## strontium titanium oxide (SrTiO3) [P21/m, monoclinic]
DFT-HSE06 results
theoretical band gap: 5.8 eV
experiment: SrTiO3 (perovskite, Pm-3m): band gap 3.3 eV

## intermetallic WPd2In [P4/mmm, tetragonal]
DFT-HSE06 results
theoretical band gap: 0.0 eV